Calculated properties

1. CaTi2O4 (Cmcm, no. 63), barium incorporated on the calcium sublattice (Ba_{Ca}), 16.7% Ba: DFT (LDA) DOS near EF (about ±0.4 eV) 0.429 states/eV per atom
2. Ti2CoPd (P4/mmm), Hf substituting for Ti, 1 in 16: DFT-r2SCAN (remark: doubtful) DOS near EF (about ±0.4 eV) 0.892 states/eV per atom, spin polarisation in the vicinity of the Fermi level 16.94 %, net μ_spin per cell 5.375 μB, highest spin magnetic moment among all atomic sites 1.319 μB
3. FeAl (Pm-3m): DFT (LDA) DOS near EF (about ±0.4 eV) 1.233 states/eV per atom, spin polarisation in the vicinity of the Fermi level -47.89 %, highest spin magnetic moment among all atomic sites 0.658 μB [lab value: ordered moment 0 μB (for Fe)]
4. Au9CuIn2 (P4/mmm, no. 123), neutral indium vacancy (V_{In}), 24-atom cell: DFT-PBEsol DOS near EF (about ±0.4 eV) 0.315 states/eV per atom